First-principles data

In experiments on CsBi4Te6 (C2/m), the band gap is 0.08 eV (approximate). At the G₀W₀@r2SCAN level, CsBi4Te6 [C2/m] (on the r2SCAN+rVV10 structure) shows a calculated band gap of 0.8 eV.
According to G₀W₀@HSE06, Rb₅Li₆B₁₁O₂₂ [C2, No. 5] (r2SCAN-optimized structure) has a calculated direct band gap of 8.35 eV.
Experiment gives Si (Fd-3m) a zone-centre TO phonon of 522 cm⁻¹ (Raman scattering) and a zone-centre LO phonon of 521 cm⁻¹ (diamond, 298 K, Raman scattering). According to optB88-vdW, diamond cubic Si [Fd-3m] has a Γ-point TO mode frequency of 503 cm⁻¹ and a wavenumber of the LO mode at the zone centre of 503 cm⁻¹.
At the BLYP level, tetragonal terbium orthophosphate shows a shear modulus (isotropic average) of 58.1 GPa, an effective isotropic Young modulus Y of 151 GPa, an isotropic transverse contraction ratio of 0.302, an elastic tensor component C11 of 230 GPa, an elastic tensor component C12 of 23.7 GPa and an elastic tensor component C13 of 87.6 GPa.
At the r2SCAN+rVV10 level, ScCo₂ [Fd-3m, No. 227] shows a μ_spin(Sc) of 0.42 μ_B and a μ_spin(Co) of 1.51 μ_B.
At the LAK level, andradite garnet Ca₃Fe₂Si₃O₁₂ shows a μ_spin(Fe) of 4.05 μ_B.
As measured, MnSi (P213) has an ordered moment of 0.4 μB (B20, for Mn, approximate, low-temperature helical phase). At the r2SCAN0 level, B20 manganese silicide [P2₁3, No. 198] shows a μ_spin(Mn) of 3.79 μ_B.
At the HSE06 hybrid DFT level, diamond-cubic germanium shows a calculated direct band gap of 0.72 eV.
In the lab, RbBa2P5O15 (Pc) shows a volume of 14.94 Å³/atom (173 K, diffraction). At the DFT-LDA level, RbBa2P5O15 [Pc] shows a mean atomic volume of 14 Å^3/atom.
Measurements on Tl2TeI6 (P21/c) find an optical gap of 1.47 eV (optical). According to CAM-B3LYP, Tl2TeI6 [P21/c] (on the r2SCAN+rVV10 structure) has a calculated direct band gap of 4.46 eV.
As measured, Rb3Ti3O(PO4)3(P2O7) (Pca21) has a band gap of 3.54 eV (orthorhombic, UV-Vis diffuse reflectance). At the r2SCANh level, Rb₃Ti₃O(PO₄)₃(P₂O₇) [Pca2₁, No. 29] (r2SCAN-optimized structure) shows a calculated band gap of 4.0 eV.
According to HSE06+D3, Li3Al2 [R-3m] has an enthalpy of formation of -0.2 eV atom⁻¹.
In the lab, KF (Fm-3m) shows a Debye temperature of 336 K (cubic). At the r2SCANh level, potassium fluoride [Fm-3m, No. 225] shows a Debye temp. of 334 K.
Experimentally, CoCl2 (R-3m) has a = 3.544 Å (CdCl2 type). According to revPBE+D3, CdCl2-type cobalt dichloride (remark: D3 may have made this false) has an a-axis lattice constant of 3.498 Å and a c lattice constant of 16.962 Å.
At the vdW-DF-cx level, ZrSiS [P4/nmm] shows a shear modulus (isotropic average) of 97.0 GPa, an effective isotropic Young modulus Y of 236 GPa, an isotropic transverse contraction ratio of 0.218, an elastic tensor component C11 of 268 GPa, an elastic tensor component C12 of 80.8 GPa and an elastic tensor component C13 of 80.9 GPa.
Measurements on BaSnO3 (Pm-3m) find a longitudinal speed of sound of 6150 m/s (cubic, single crystal, 298 K), a transverse speed of sound of 3333 m/s (cubic perovskite) and a Debye temperature of 497 K (cubic, single crystal, calorimetric, undoped, flux-grown, specific heat). At the DFT (PBEsol) level, cubic barium tin oxide shows a longitudinal sound velocity of 6.24 km s⁻¹, a vT of 3.66 km s⁻¹ and a Debye temp. of 502 K.